Calculated properties

RPBE gives a neutral Cu vacancy in copper (Cu) in Fm-3m (periodic cell with 27 atoms) an electronic density of states near the Fermi level (within about 0.4 eV) of 0.258 states/eV per atom.

GGA-PBEsol predicts that a (010) slab of As3Ga3In2P2 in Imm2 (thickness t = 4.1 Å) has an electron affinity of 3.85 eV.

r²SCAN predicts that a sheet of Al4Te2SeS has an ionization potential (IP) of 5.83 eV.

GGA-PBE gives a neutral W vacancy (site 2 of 3) in GeSi7TaW3 in Cm (periodic cell with 36 atoms) a mean outward displacement of first-shell atoms from the defect site of -0.070 Å and a maximum change in position of a host atom of 0.105 Å.

revPBE predicts that a (100) slab of Cu3Sn in Pmmn (thickness t = 4.3 Å) has an electron work function of 4.36 eV.

PET-MAD-S 1.6 (machine-learned potential) gives the (010) surface of AlGa3As4 in Cm (4.0 Å film) a surface energy of 0.56 J/m².

GGA-PBE gives GaInSeTe in P2/m a density ρ of 6.116 g cm⁻³, an average nearest-neighbour interatomic distance of 2.915 Å, a cell parameter a of 7.214 Å, a b-axis length of 4.241 Å, a lattice parameter c of 10.41 Å and a conventional unit-cell parameter β of 90.53 deg.

LDA predicts that a (11-20) slab of GeSeSnTe in R3m (thickness t = 8.4 Å) (remark: doubtful: it includes the strain energy of another functional's geometry) has a surface energy of 0.46 J/m².

PET-MAD-S 1.6 (machine-learned potential) predicts that the (11-20) surface of CdZnAsI in R3m (6.6 Å film) has a surface energy of 0.25 J/m².

When AlNi (Pm-3m) is measured, the volume is 11.96 Å³/atom (diffraction). revPBE predicts that AlNi in P4/mmm has a cell volume per atom of 12.3 Å³ per atom.

HSE06@PBE predicts that a 2D sheet of boron nitride (BN) in Fmm2 (layer count 3) has an ionization potential (IP) of 6.52 eV.

Measurements on SrFeO3 (Pm-3m) find a saturation moment per atom of 0.7 μB (in a saturating field, 4 K, pulsed-field magnetization along [111]). r²SCAN predicts that cubic perovskite strontium ferrate(IV) in Pm-3m has a magnetization M of 0.78 μB/atom.

rVV10 predicts that CrMoO12W2 in Cm has a formation energy of -2.07 eV per atom.

GGA-PBEsol gives a (100) slab of Al2B3N5 in C2 (thickness t = 9.4 Å) a theoretical minimum direct band gap of 3.577 eV.

When CuGaO2 (Pna21) is measured, the optical gap is 1.47 eV (at an unstated temperature, by diffuse reflectance, on a powder). GGA-PBEsol gives a (10-10) slab of 2H-copper gallium oxide in P63/mmc (thickness t = 10.2 Å) a theoretical minimum direct band gap of 1.281 eV.

GGA-PBE predicts that Te substituting for Cl in MgCl2 in P42/mnm (under -1% of biaxial strain in the (001) plane, 1 in 16) has an energy of substitution of 3.57 eV.